At the optB86b-vdW level, InI [Cmcm, No. 63] shows an atomic volume of 36.5 Å³/atom. Measurements on InI (Cmcm) find a volume of 37.20 Å³/atom (diffraction).
According to DFT (r2SCAN), AgZn6AlTe2S6 [Cm, No. 8] has an atomic volume of 22.2 Å³/atom.